Calculated properties

Q: What does PBEsol give for CaIr$_2$SiPb [I4mm, #107]?
A: The atomic volume is 19 Å³ per atom.

Task: estimate the PBEsol result for AlBNAs [R3m].
Answer: atomic volume 12 Å³ per atom

Task: estimate the PET-OMat-S (machine-learned potential) result for InHgAgS$_3$ [Cm, #8].
Answer: atomic volume 26 Å³ per atom

Q: What does SevenNet-0 (machine-learned potential) give for AuScTe$_2$ [R$\bar{3}$m, #166]?
A: The atomic volume is 33 Å³ per atom.

Task: estimate the SevenNet-0 (machine-learned potential) result for InLa$_2$CaS [P4/mmm, #123].
Answer: atomic volume 32 Å³ per atom

Task: estimate the HSE06 result for OsSrK$_2$O$_6$ [Fm$\bar{3}$m, #225].
Answer: atomic volume 16 Å³ per atom

Q: What does SCAN give for A15 AuV$_3$?
A: The atomic volume is 14 Å³ per atom.
Experiment gives AuV3 (Pm-3m) a volume of 15.57 Å³/atom (diffraction).

Task: estimate the TM result for NbTiLa$_2$Ge$_2$ [P$\bar{4}$m2, #115] (under biaxial strain of +2% in the (001) plane) (remark: doubtful: the cell isn't fully relaxed).
Answer: atomic volume 23 Å³ per atom